- hexagonal boron arsenide [P6_3/mmc]: rev-vdW-DF2 V/N 18 A^3/atom; vs expt.: BAs (F-43m): volume = 13.63 Å³/atom (diffraction)
- rhombohedral NaLiClBr [R3m], 1.5 GPa: optB88-vdW V/N 20 A^3/atom
- BaNi2P2 [I4/mmm]: GGA-PBEsol V/N 18 A^3/atom
- B20 CoSi [P213], +0.5% biaxial strain in the (001) plane: GGA-PBEsol V/N 11 A^3/atom
- tetragonal iron diantimonide [I4/mcm], +0.5% [001] uniaxial strain: MACE-MPA-0 (machine-learned potential) V/N 20 A^3/atom; vs expt.: unstrained FeSb2 (Pnnm): volume = 20.94 Å³/atom (diffraction)
- trigonal Ga4Te2SeS [P3m1], +2.4% biaxial strain parallel to (0001): DFT-LDA V/N 26 A^3/atom
- α-cristobalite SiO2 [P41212]: SevenNet-0 (machine-learned potential) V/N 15 A^3/atom; vs expt.: volume = 14.27 Å³/atom (diffraction)
- α-germanium monotelluride: GGA-PBE V/N 28 A^3/atom; vs expt.: GeTe (Fm-3m): volume = 27.27 Å³/atom (diffraction)
- trigonal caesium hexafluorotitanate [P-3m1], +1.5% biaxial strain parallel to (0001): GGA-PBEsol V/N 18 A^3/atom; vs expt.: unstrained Cs2TiF6 (P-3m1): volume = 18.59 Å³/atom (295 K, diffraction)
- rhombohedral Al3Ni2 [R-3m], -1% [0001] uniaxial strain: GGA-PBE V/N 14 A^3/atom
- orthorhombic CsGeClI2 [Pmm2]: optB88-vdW V/N 38 A^3/atom
- tetragonal cuprous aluminate [I-42d]: PBE+D3(BJ) V/N 11 A^3/atom; vs expt.: CuAlO2 (R-3m): volume = 10.04 Å³/atom (diffraction)
- PbSi3Ge4 [P3m1], -1.5% biaxial strain in the (0001) plane: MACE-MPA-0 (machine-learned potential) V/N 24 A^3/atom
- monoclinic YScSi2O7 [C2/m]: GGA-PBE V/N 12 A^3/atom
- orthorhombic CoNi3Si8 [Pmmm]: PET-OMat-S (machine-learned potential) V/N 13 A^3/atom
- orthorhombic BaSc2TiO6 [Imm2]: rigid-ion Morse (force field) V/N 13 A^3/atom
- WSnS2Te2 [Imm2], +1% biaxial strain in the (100) plane: GGA-PBEsol V/N 28 A^3/atom
- 3R graphite (carbon), initial structure: R-3m, variant 2: GFN1-xTB (tight binding) V/N 9 A^3/atom; vs expt.: volume = 8.74 Å³/atom (diffraction)
- trigonal Zn8S5Se3 [P3m1]: PET-OMat-S (machine-learned potential) V/N 21 A^3/atom
- Hf2ZrCN2 [Pm]: SCAN V/N 12 A^3/atom
- CsCl-type AuZn: GGA-PBE V/N 16 A^3/atom; vs expt.: volume = 15.48 Å³/atom (diffraction)
- orthorhombic titanium monosilicide [Cmmm], -1% [001] uniaxial strain: PET-OMAD-S (machine-learned potential) V/N 14 A^3/atom
- cubic KSc3VP4 [P-43m], +2.4% biaxial strain parallel to (001): GGA-PBEsol V/N 27 A^3/atom
- orthorhombic BaSrZr2O6 [Imm2], 8 GPa: PET-OMat-S (machine-learned potential) V/N 14 A^3/atom